At the r²SCAN+rVV10 level, AgZn2InS4 (I-4, tetragonal) shows a shear modulus G of 23 GPa and a Young's modulus of elasticity of 63 GPa.
At the an optimally tuned hybrid (PBE-based) level, zircon scandium vanadate shows a calculated band gap indirectness (E_dir − Eg) from the optimally tuned hybrid of 0.00 eV, a tuned SR EXX fraction of 21.4 % and a spread of the Wannier function used for tuning of 1.10 Å².
At the DFT (r2SCAN) level, Cs2Cu2TiSe4 (P42/mcm, tetragonal) shows a volume per atom of 27.6 Å3/atom. When it is measured, the volume is 27.08 Å³/atom (153 K, diffraction).
At the r²SCANh level, ZnAlSbTe (Pmn21, orthorhombic) shows a high-frequency dielectric constant of 8.55, a lowest zone-centre optical mode frequency of 53 1/cm and a maximum phonon frequency ω_max at Γ (with NAC) of 341 1/cm.